We ran r²SCAN on Hf1 In5 Ru1 (P4/mmm) and found that its imaginary part of the interband dielectric function at 3 eV is 20 and its imaginary part of the interband dielectric function at 5 eV is 9.5.

When O6 Pb1 Sb1 V1 (P312) is calculated with r2SCAN shifted to the HSE06 gap, the RI at 589 nm (polarization ⊥ c) is 2.65 and the real part of the refractive index for E ∥ c at 589 nm is 2.77.

We ran r²SCAN on Ag3 O4 P1 (C2/c) and found that its incompressibility is 84 GPa.

When Cr2 K3 O8 Tl1 (P-3m1) is calculated with r²SCAN, the mean atomic volume is 17.9 Å³/atom.

When Ag5 F5 S1 (C2/m) is calculated with r²SCAN, the unscreened Drude plasma frequency ħω_p is 2.15 eV, the smallest principal Drude plasma energy ħω_p is 1.01 eV, the lowest-energy plasmon is 2.38 eV, the width Δ(ħω) of the transparency band above the plasmon is 0.00 eV, the negative of the ratio of the real to the imaginary part of the permittivity at 633 nm is 0.20 and the solar energy absorption of an opaque layer is 69 %.

We ran r²SCAN on Heusler Ru2TaGa (Fm-3m) and found that its density of states at the Fermi level with spin-orbit coupling is 0.017 per eV per atom.

We ran r2SCAN+U shifted to the HSE06 gap on Ca2 Mn1 O6 Ta1 (P-1) and found that its photon energy at which the direct absorption coefficient reaches 1 μm⁻¹ is 3.19 eV, its calculated blueshift of the absorption onset from the bandgap is 0.25 eV, its photon energy at which the direct absorption coefficient reaches 10 μm⁻¹ is 4.45 eV, its direct absorption coefficient at 589 nm is 0.00 per μm and its η_max of an ideal 0.5 μm thick solar cell (direct transitions only) is 2.6 %.

When BaCaPtGa (Amm2) is calculated with r²SCAN, the g(E_F) is 0.57 per eV per atom.

When Mo1 Nb5 Ta2 (I4/mmm) is calculated with r²SCAN, the 400–700 nm absorption cross section per volume of a sphere in water in the small-particle limit is 12 μm²/μm³ and the 700–1350 nm absorption cross section per volume of a sphere in water in the small-particle limit is 4.8 μm²/μm³.

We ran r2SCAN+U on CsCdUBr6 (P312) and found that its mean atomic volume is 42.8 Å³/atom.

We ran HSE on In1 O6 Sr2 Ta1 (C2/m) and found that its calculated E_g is 5.75 eV. When In1 O6 Sr2 Ta1 (P21/c) is measured, the band gap is 3.84 eV (powder, diffuse reflectance).

We ran r2SCAN+rVV10 on K2 Pb1 S1 Se1 (P2_1/m) and found that its effective electron mass in the b direction is 0.20 m_0, its m_e* at 10° from [101] is 1.6 m_0 and its m_e* at 7° from [10−1] is 5.8 m_0.